Formula  Space group  Case  experiment  Functional  Remark  Result
tetragonal zircon VBiO4  -  (110) slab, 5.2 Å film  -  DFT-PBEsol  -  surface energy σ 0.46 J/m^2
ScBC  P63/mmc, no. 194  (11-20) slab, 7.3 Å film  -  DFT (r2SCAN)  -  surface energy σ 2.21 J/m^2
Ga3AlSc4O12  R3, no. 146  -  -  DFT-PBEsol  -  mixing enthalpy with respect to R32 ScAlO3 and R32 ScGaO3 0.014 meV per atom
MgGeO3  C2/m, no. 12  -  MgGeO3 (C2/c): volume 10.88 Å³/atom (293 K, diffraction)  rigid-ion Morse (force field)  -  mean atomic volume 11.1 Å^3/atom
NbTe2  -  Ta_Nb defect in a sheet, 1 in 12  -  DFT-PBE  -  workfunction 5.00 eV
AlGa3N4  P3m1  neutral Al vacancy, 32-atom cell, from the pure elements  -  DFT-PBE  doubtful: it includes the strain energy of another functional's geometry  formation energy 8.71 eV
Nb4V2C3  C2/m  (110) surface, 6.0 Å film  -  DFT (r2SCAN)  -  calculated VBM–CBM gap 0.00 eV
monoclinic NbAlO4  C2/m, no. 12  (001) slab, 6.2 Å film  -  DFT-PBE  -  surface energy σ 0.65 J/m^2
MnP-type NiSi  -  (001) slab, 5.5 Å film  -  DFT-PBEsol  -  density of states within about 0.2 eV of the Fermi energy 0.581 states/eV per atom
Fe9Co7  Pm-3m  Mn substituting for Fe (next to 8 Fe), 11.1% Mn  -  WC  -  density of states within about 0.4 eV of the Fermi energy 0.739 states/eV per atom; spin polarisation in the vicinity of the Fermi level -23.43 %; total spin moment per cell 36.13 μB; largest on-site spin moment 2.735 μB
Ti7C3N4  R3m, no. 160  -  -  DFT (LDA)  -  density of states within about 0.4 eV of the Fermi energy 0.320 states/eV per atom
rock-salt InN  -  (110) slab, 11.7 Å film  -  DFT-PBE  -  surface energy σ 1.42 J/m^2
CdI2-type MgI2  -  isolated sheet, 3 layers  -  PBE+D3(BJ)  -  ionisation energy 6.33 eV
NbTaC  P3m1, no. 156  -  -  DFT (LDA)  -  density of states within about 0.2 eV of the Fermi energy 0.321 states/eV per atom; ⟨v_F⟩ 3.373 10⁵ m/s
Si12C10SnGe  Amm2, no. 38  -  -  DFT-PBE  doubtful: it includes the strain energy of another functional's geometry  formation enthalpy 0.06 eV/atom
In4GaP3As2  Cm  neutral P interstitial, 30-atom cell, from the pure elements  -  DFT (LDA)  doubtful: it includes the strain energy of another functional's geometry  formation energy 1.64 eV
InGa2AlO6  R3  Cd substituting for In, 1 in 4  -  PBE+D3(BJ)  doubtful: it includes the strain energy of another functional's geometry  substitution energy 3.02 eV
ordered Cs0.5K0.5Br  R-3m, no. 166  (11-20) slab, 7.5 Å film  -  PBE+D3(BJ)  -  calculated lowest direct band-gap energy E_dir 3.527 eV
Mo  Im-3m  (110) surface, 13.4 Å film  bulk Mo (Im-3m): band gap 0 eV (a metal, no gap)  PBE+rVV10L  -  calculated VBM–CBM gap 0.00 eV
Ni4MgS6  R-3, no. 148  (0001) slab, 10.7 Å film  -  DFT (LDA)  -  density of states within about 0.2 eV of the Fermi energy 0.744 states/eV per atom
Si3GeC2O4  C2, no. 5  isolated sheet, 1 layer  -  DFT (LDA)  doubtful: it includes the strain energy of another functional's geometry  formation enthalpy -1.47 eV/atom
ordered RuGe0.5Si0.5  Pmn21, no. 31  -  -  PET-OMAD-S (machine-learned potential)  -  isotropic shear modulus μ (Hill approximation) 102.8 GPa; VRH-averaged elastic modulus E 265.8 GPa
TiRuO4  Cmmm  -  -  DFT-PBEsol  -  lattice constant a 6.441 Å; cell parameter along the b axis 6.463 Å; cell length c 3.009 Å; density ρ 5.646 g/cm³; nearest-neighbor distance averaged over all atoms 1.954 Å; average nearest-neighbor distance around Ru (CN = 6) 1.958 Å
MoW2Ta  Cmm2, no. 35  (010) slab, 6.8 Å film  -  DFT-PBEsol  -  density of states within about 0.2 eV of the Fermi energy 0.946 states/eV per atom